HoVO3 (Pnma): calculated and measured properties

Volume: lab: 11.35 Å³/atom (diffraction) | calculated: r2SCAN+rVV10 11.02 Å³/atom; r2SCAN+U 11.08 Å³/atom; r2SCAN+U+rVV10 10.98 Å³/atom; r2SCAN 11.07 Å³/atom; HSE06 11.08 Å³/atom